Simulation summary

ScGa3O6 in R3 / r2SCAN / average volume per atom 10.1 Å3/atom
PdIn2GeTe5 in P21 / r2SCAN+rVV10 / average volume per atom 30.9 Å3/atom
Bi2HfS5 in Pnma, spin-restricted / r2SCAN+rVV10 / average volume per atom 21.6 Å3/atom
Mn2InUO6 in R3 / r2SCAN+U / average volume per atom 12.9 Å3/atom
Ag2TiO3 in Cmc2_1 / r2SCAN / average volume per atom 14.7 Å3/atom; vs measured: Ag2TiO3 (C2/c): volume = 13.18 Å³/atom (diffraction)
Sc2MoN4 in P63mc / r2SCAN / average volume per atom 12.6 Å3/atom
In2RuO5 in P-3c1 / r2SCAN / average volume per atom 11.6 Å3/atom
CaHg2As2 in P-3m1 / r2SCAN+rVV10 / average volume per atom 24.2 Å3/atom
Li2MgCdHfO5 in Cm / r2SCAN / average volume per atom 10.5 Å3/atom
CoMnTa2Te4 in Pmn2_1 / r2SCAN+rVV10 / average volume per atom 23.5 Å3/atom
monoclinic CaC2-II / r2SCAN+rVV10 / average volume per atom 15.8 Å3/atom; vs measured: CaC2 (P-1): volume = 16.32 Å³/atom (diffraction)
Ag3GaSnO5 in P21/c / r2SCAN+rVV10 / average volume per atom 13.2 Å3/atom
Mn2IrPd2Zn in P4/mmm / r2SCAN / average volume per atom 14.1 Å3/atom
ZrMo2O7 in P21/c / r2SCAN+rVV10 / average volume per atom 11.7 Å3/atom
PdGeAs2 in R-3 / r2SCAN+rVV10 / average volume per atom 18.7 Å3/atom
MgZr(BO3)2 in R-3 / r2SCAN / average volume per atom 9.9 Å3/atom